Simulation summary

- hexagonal TiCr [P6<sub>3</sub>/mmc], vanadium replacing chromium, site fraction 1/18: HSE06 (remark: doubtful: the cells may differ in a second way, such as a distortion that only some of them made, so their differences needn't come from the stated change) energy of substitution -1.03 eV
- orthorhombic Y<sub>4</sub>PtAl<sub>3</sub> [Pmm2], neutral missing aluminum atom (v<sub>Al</sub>) (site 1 of 3), relative to the pure elements, supercell of 32 atoms: HSE06 (remark: doubtful: it includes the strain energy of another functional's geometry) defect formation energy 1.36 eV
- triclinic SnGe [P-1], indium replacing tin (In<sub>Sn</sub>) (site 2 of 3), site fraction 1/12: HSE06 energy of substitution 0.44 eV
- tetragonal LaCuAuGe<sub>2</sub> [I-4m2]: HISS density of states within about 0.4 eV of the Fermi energy 0.209 states/eV per atom
- trigonal Mn<sub>4</sub>FeGe<sub>3</sub> [P-31m], neutral iron-on-germanium antisite defect (Fe<sub>Ge</sub>), 32-atom supercell: LDA density of states within about 0.4 eV of the Fermi energy 0.629 states/eV per atom, spin polarisation near the Fermi level -31.99 %, net magnetic moment of the simulation cell (spin only) 58.75 μB, maximum spin magnetic moment on a single atom 3.584 μB
- Hf4SnS7Se3 [P3m1], neutral Hf vacancy (site 4 of 4), 45-atom cell, from the pure elements: r2SCAN (remark: doubtful: it includes the strain energy of another functional's geometry) defect formation energy 8.30 eV
- trigonal Fe<sub>7</sub>Co<sub>2</sub>(10-10) [P-3m1], 13.7 Å thick layer: HSE03 density of states within about 0.2 eV of the Fermi energy 0.306 states/eV per atom, spin polarisation near the Fermi level -49.11 %, maximum spin magnetic moment on a single atom 3.243 μB
- rhombohedral PtAgF<sub>6</sub> [R-3], neutral hydrogen at an interstitial site (H<sub>i</sub>), relative to the pure elements, supercell of 32 atoms: HSE06 (remark: doubtful: it includes the strain energy of another functional's geometry) defect formation energy -2.65 eV
- cubic PtPS(110) [P2<sub>1</sub>3], 8.2 Å thick layer: r2SCAN electron work function 5.31 eV
- WMoCr [P4/nmm], (100) surface, 9.1 Å film: HSE12s+SOC theoretical band-gap energy 0.00 eV
- monoclinic Ir<sub>2</sub>In<sub>5</sub>(001) [C2/c], 11.4 Å thick layer: HSE06 electron work function 4.05 eV
- FeSi-type RuSi: HSE06 theoretical maximum bandgap in the neighbourhood of the Fermi energy 0.767 eV, theoretical energy gap between occupied and unoccupied states 0.767 eV; vs experiment: band gap 0.26 eV (electrical transport)
- rhombohedral CsLuTe<sub>2</sub>(11-20) [R-3m], 4.4 Å thick layer: EV93 electron affinity (EA) 2.00 eV
- Sc2SbS [Pnma], (001) surface, 6.5 Å film: SCAN+rVV10 density of states within about 0.2 eV of the Fermi energy 1.248 states/eV per atom
- orthorhombic Mg<sub>2</sub>Y<sub>2</sub>Cu(100) [Ibam], 9.5 Å thick layer: PBEsol density of states within about 0.2 eV of the Fermi energy 1.167 states/eV per atom
- MgCdZn2Te4 [P3m1]: LDA (remark: doubtful: it includes the strain energy of another functional's geometry) formation energy -0.45 eV per atom
- trigonal InGa<sub>5</sub>As<sub>4</sub>Sb<sub>2</sub> [P3m1], neutral missing gallium atom (v<sub>Ga</sub>) (site 2 of 5), 36-atom supercell: HSE06 theoretical energy gap between occupied and unoccupied states 0.000 eV
- monoclinic Mg<sub>3</sub>Cd<sub>3</sub>S<sub>5</sub>Te [Cm], neutral missing magnesium atom (v<sub>Mg</sub>) (next to 4 S), 36-atom supercell: DD-r2SCANH theoretical maximum bandgap in the neighbourhood of the Fermi energy 1.953 eV, maximum spin magnetic moment on a single atom 0.507 μB
- tetragonal CsCuF<sub>3</sub> [I4/mcm], neutral missing copper atom (v<sub>Cu</sub>), relative to the pure elements, supercell of 30 atoms: PET-MAD-S 1.6 (machine-learned potential) defect formation energy 2.02 eV
- tetragonal ZrTa<sub>2</sub>Si<sub>2</sub> [P4/mbm]: r2SCAN density of states within about 0.4 eV of the Fermi energy 0.288 states/eV per atom
- Nb2Sn2S7Se [P3m1], Ga substituting for Nb (next to 3 S and 3 Se), 1 in 6: rVV10 energy of substitution 1.70 eV
- cubic K2UBr6 [Fm-3m]: PBEsol+U maximum spin magnetic moment on a single atom 2.118 μB
- L12 TiPt<sub>3</sub>, gold replacing titanium (Au<sub>Ti</sub>), site fraction 1/8: HSE06 (remark: doubtful) energy of substitution 3.03 eV
- GaSe, 2D form: PBEsol electron affinity (EA) 3.78 eV
- hexagonal CaRh<sub>3</sub>GaGe [P-6m2]: PBEsol density of states within about 0.4 eV of the Fermi energy 0.509 states/eV per atom
- monoclinic Fe<sub>2</sub>Pd<sub>8</sub>Al(100) [C2/m], 19.8 Å thick layer: GAM electron work function 4.13 eV
- Ta5Mo3 [C2/m], (010) surface, 4.8 Å film: HSE06 density of states within about 0.2 eV of the Fermi energy 0.468 states/eV per atom
- hexagonal TaSe<sub>2</sub> [P-6m2], iodine replacing selenium (I<sub>Se</sub>) (site 1 of 4), site fraction 1/24: r2SCAN+D3(BJ) lattice constant a 3.456 angstrom, lattice constant c 25.83 angstrom, mean dopant–neighbour distance over the 3 closest atoms 2.827 angstrom, volumetric strain based on volume per atom 1.096 %
- orthorhombic Sc<sub>2</sub>GaAl<sub>2</sub>N<sub>5</sub> [Imm2], neutral aluminum-on-scandium antisite defect (Al<sub>Sc</sub>) (site 1 of 2), 50-atom supercell: HSE06 theoretical maximum bandgap in the neighbourhood of the Fermi energy 3.677 eV, theoretical energy gap between occupied and unoccupied states 3.677 eV
- trigonal Ta<sub>4</sub>W<sub>2</sub>Mo<sub>3</sub>(10-10) [P-3m1], 3.9 Å thick layer: r2SCAN surface formation energy 3.28 J/m²
- triclinic Ta<sub>3</sub>NbS<sub>10</sub> [P1]: PET-OMAD-S (machine-learned potential) G<sub>H</sub> 30.31 GPa, modulus of elasticity (Hill average) 73.84 GPa, maximum zone-centre vibrational frequency of the computational cell 443.5 cm-1, E<sub>mix</sub> (ref. Ta<sub>2</sub>S<sub>5</sub> and Nb<sub>2</sub>S<sub>5</sub>, both C2/c) -0.446 meV per atom, Poisson's ratio (Voigt–Reuss–Hill average) 0.218, longitudinal wave velocity of the polycrystalline aggregate 3.888 km s⁻¹
- seligmannite CuPbAsS<sub>3</sub>, neutral arsenic-on-sulfur antisite defect (As<sub>S</sub>) (site 4 of 4), 24-atom supercell: LDA (remark: doubtful: the moment doesn't fit the electron count, so bands are partly filled on this k-mesh) theoretical maximum bandgap in the neighbourhood of the Fermi energy 0.584 eV, theoretical energy gap between occupied and unoccupied states 0.000 eV; vs experiment: undoped CuPbAsS3 (orthorhombic, Pmn21): band gap 1.31 eV